LaInO3 (R-3c), +1% uniaxial strain along [0001] by GGA-PBEsol → mean atomic volume 14 Å³/atom [expt.: unstrained LaInO3 (Pnma): volume 13.97 Å³/atom (295 K, diffraction)]